Simulation summary

When Al8Sb7N (F-43m) is calculated with DFT-r2SCAN, the shear modulus G is 27 GPa and the modulus of elasticity in tension is 70 GPa.

We ran DFT-r2SCAN on the cesium tantalum tungsten oxide CsTaWO₆ (Ima2) and found that its shear modulus G is 71 GPa and its modulus of elasticity in tension is 175 GPa.

When LiSrCa2 (P4mm) is calculated with DFT-r2SCAN, the shear modulus G is 8 GPa and the modulus of elasticity in tension is 20 GPa.

When intermetallic Ti₃Tc (Immm) is calculated with DFT-r2SCAN, the shear modulus G is 72 GPa and the modulus of elasticity in tension is 187 GPa.

When intermetallic RuZn₄ (I4/m) is calculated with DFT-r2SCAN, the shear modulus G is 52 GPa and the modulus of elasticity in tension is 139 GPa.

We ran DFT-r2SCAN on Ag₁₆Cd₈RhSi₇O₃₂ (P1) and found that its shear modulus G is 10 GPa and its modulus of elasticity in tension is 30 GPa.

When intermetallic VRu₄Ga₃ (I4/mmm) is calculated with DFT-r2SCAN, the shear modulus G is 111 GPa and the modulus of elasticity in tension is 290 GPa.

We ran r²SCAN+rVV10 on Ge₂Te₃ (P3̄1m) and found that its shear modulus G is 10 GPa and its modulus of elasticity in tension is 24 GPa.

When BaDyCuTe3 (Cmcm) is calculated with DFT-r2SCAN, the shear modulus G is 19 GPa and the modulus of elasticity in tension is 49 GPa.

When Pr2Co15Al2 (R-3m) is calculated with DFT-r2SCAN, the shear modulus G is 52 GPa and the modulus of elasticity in tension is 140 GPa.

When low albite (NaAlSi₃O₈) is calculated with DFT-r2SCAN, the shear modulus G is 37 GPa and the modulus of elasticity in tension is 92 GPa. Measurements on NaAlSi3O8 (P-1) find a shear modulus of 36 GPa (Hill average of elastic constants from surface acoustic waves) and a Young's modulus of 74.9 GPa (albite).

We ran DFT-PBEsol on the thorium ruthenium silicide ThRu₃Si₂ (P6/mmm) and found that its shear modulus G is 100 GPa and its modulus of elasticity in tension is 259 GPa.